Computed values

## trigonal Ga$_{3}$N$_{2}$P [P3m1]
PBEsol results
atomic volume: 14.0 Å3/atom

## WMo2ReS8 (tungsten molybdenum rhenium sulfide) [Cm], uniaxial strain ε = -3% along [010]
PBE+D3(BJ) results
D(E) averaged from about 0.4 eV below to about 0.4 eV above E$_{F}$: 0.212 states/eV per atom
strain energy per atom: 10.20 meV per atom
uniaxial stress σ (positive in tension): -6.562 GPa

## BiRuFe2O6 [R3]
r2SCAN results
theoretical energy gap: 0.00 eV

## tetragonal CaO$_{2}$TeTi [P4/mmm]
MS2 results
theoretical energy gap: 0.99 eV

## tetragonal Ag$_{4}$Na$_{4}$SSe$_{2}$Te [I4mm], under uniaxial strain of +1.6% in the [100] direction, other dimensions fixed
MACE-MPA-0 (machine-learned potential) results
strain energy per atom: 0.780 meV per atom
uniaxial stress σ (positive in tension): 0.659 GPa

## monoclinic PtCu$_{5}$ intermetallic [P2/m]
PBE results
atomic volume: 12.7 Å3/atom

## tetragonal MnAu$_{2}$ intermetallic [I4/mmm], under 5 GPa
r2SCAN results
D(E) averaged from about 0.2 eV below to about 0.2 eV above E$_{F}$: 0.283 states/eV per atom
mean carrier speed at the Fermi energy: 9.263 10⁵ m/s
spin polarization near the Fermi level: -4.01 %
highest spin magnetic moment among all atomic sites: 3.979 Bohr magnetons
measured: MnAu2 (tetragonal, I4/mmm) at ambient pressure: ordered moment = 3.04 μB (for Mn, 290 K)

## rhombohedral strontium titanium oxide (SrTiO$_{3}$) [R3m]
LDA (VWN) results
electron band mass: 0.60 m_0
measured: SrTiO3 (Pm-3m): electron mass = 1.5 mₑ (a cyclotron mass, at a low temperature, by quantum oscillations, on electron-doped single crystals)

## orthorhombic tantalum oxide (Ta$_{2}$O$_{5}$) [Pmmn]
PET-OMAD-S (machine-learned potential) results
remark: doubtful
atomic volume: 13.8 Å3/atom
measured: Ta2O5 (Pmmm): volume = 12.73 Å³/atom (diffraction)

## Cl$_{2}$N$_{2}$SbV, ultrathin sheet, -0.8% in-plane biaxial strain
CHGNet 0.3.0 (machine-learned potential) results
strain energy per atom: 0.687 meV per atom
mean in-plane stress (σ$_{xx}$ + σ$_{yy}$)/2 (negative in compression): -0.799 N/m

## Al2SeS [P-6m2], +1.6% biaxial strain in the (0001) plane
PET-OMat-S+D3(BJ) (machine-learned potential) results
atomic volume: 23.4 Å3/atom

## tetragonal FeCo$_{2}$Pd intermetallic [P4mm]
revPBE results
D(E) averaged from about 0.2 eV below to about 0.2 eV above E$_{F}$: 0.844 states/eV per atom
mean carrier speed at the Fermi energy: 3.398 10⁵ m/s
spin polarization near the Fermi level: -62.04 %
highest spin magnetic moment among all atomic sites: 2.815 Bohr magnetons

## tetragonal barium strontium zirconium oxide (BaSrZr$_{2}$O$_{6}$) [P4/mmm], under uniaxial strain of +1.6% in the [100] direction
PBEsol results
c: 8.289 Å
mass density: 5.760 g/cm3
nearest-neighbor distance averaged over all atoms: 2.246 Å
shortest O nearest-neighbour distance: 2.047 Å
distance from oxygen to the furthest atom in its first coordination sphere: 2.112 Å
⟨ε$_{⊥}$⟩: -0.304 %

## monoclinic ordered W$_{0.5}$Mo$_{0.5}$O$_{3}$ [P2$_{1}$], +2.4% (001) biaxial strain, out-of-plane dimension fixed
PBE0@PBE results
theoretical energy gap: 3.40 eV

## wurtzite MgS [P6$_{3}$mc]
PBEsol results
direction-averaged hole mass m$_{h}$ (harmonic mean): 0.678 m_0

## rhombohedral ordered KCl$_{0.5}$Br$_{0.5}$ [R$\bar{3}$m], +2.25% equibiaxial strain in (0001)
PBEsol results
strain energy per atom: 1.647 meV per atom
average in-plane stress (tensile positive): 0.503 GPa

## B2 CoAl [Pm-3m]
MACE-MPA-0 (machine-learned potential) results
enthalpy of formation: -0.61 eV/atom
measured: formation enthalpy = -108 kJ/mol

## CaNi12B6 [R-3m]
PBE results
atomic volume: 10.1 Å3/atom
measured: volume = 10.22 Å³/atom (diffraction)

## rhombohedral bismuth cobalt oxide (BiCoO$_{3}$) [R3c], +2% equibiaxial strain in (0001)
PBEsol results
strain perpendicular to the (0001) plane: -2.075 %

## trigonal ordered MoS$_{1.5}$Se$_{0.5}$ [P3m1], under uniaxial strain of +3% in the [1$\bar{1}$00] direction, other dimensions fixed
GFN1-xTB (tight binding) results
remark: doubtful: it relaxed to a cell whose proportions differ from the given one's by over 8%; without LO-TO splitting
highest phonon wavenumber at q = 0 (without LO–TO splitting): 388 1/cm

## rhombohedral gold indium chloride (AuInCl$_{4}$) [R$\bar{3}$m]
PBE+D3(BJ) results
atomic volume: 24.9 Å3/atom

## orthorhombic Mg$_{6}$CuSn intermetallic [Amm2], +3% equibiaxial strain in (001)
PBE results
lattice constant a: 5.110 Å
b-axis lattice constant: 6.360 Å
c: 10.72 Å
mass density: 3.129 g/cm3
nearest-neighbor distance averaged over all atoms: 2.969 Å
shortest Cu nearest-neighbour distance: 2.832 Å

## trigonal NbWMo intermetallic [P3m1], under 2 GPa
r2SCAN results
atomic volume: 16.3 Å3/atom

## cubic Ni$_{2}$AuSn intermetallic [Fm$\bar{3}$m]
revPBE results
D(E) averaged from about 0.2 eV below to about 0.2 eV above E$_{F}$: 0.590 states/eV per atom
mean carrier speed at the Fermi energy: 6.032 10⁵ m/s

## orthorhombic O$_{6}$Si$_{2}$Zr [C222]
PBE results
remark: doubtful: it includes the strain energy of another functional's geometry
enthalpy of formation: -2.96 eV/atom

## Ga6P5As [P3m1]
PBE results
lattice constant a: 3.912 Å
c: 19.34 Å
mass density: 4.199 g/cm3
nearest-neighbor distance averaged over all atoms: 2.397 Å
shortest As nearest-neighbour distance: 2.432 Å
distance from arsenic to the furthest atom in its first coordination sphere: 2.486 Å

## NbWSi4 [P21/m], -1.2% biaxial strain in the (001) plane
MACE-MPA-0 (machine-learned potential) results
atomic volume: 13.7 Å3/atom

## tetragonal MnFeCo intermetallic [I4mm]
BLYP results
remark: doubtful
magnetization M: 0.47 μ_B/atom

## rhombohedral ordered PbS$_{0.5}$Se$_{0.5}$ [R$\bar{3}$m]
PET-OMat-S (machine-learned potential) results
remark: without LO-TO splitting
highest phonon wavenumber at q = 0 (without LO–TO splitting): 182 1/cm

## tetragonal O$_{2}$Sc$_{2}$Te [I4/mmm], under uniaxial strain of -2% in the [001] direction
PBE results
lattice constant a: 3.739 Å
c: 11.60 Å
mass density: 5.112 g/cm3
nearest-neighbor distance averaged over all atoms: 2.337 Å
shortest Sc nearest-neighbour distance: 2.102 Å
distance from scandium to the furthest atom in its first coordination sphere: 2.102 Å

## rhombohedral Cd$_{2}$GeO$_{6}$Sn [R3], under 4 GPa
PET-OMAD-S (machine-learned potential) results
atomic volume: 11.1 Å3/atom

## BiTaTe2Se2 [P3m1]
LDA results
D(E) averaged from about 0.2 eV below to about 0.2 eV above E$_{F}$: 0.737 states/eV per atom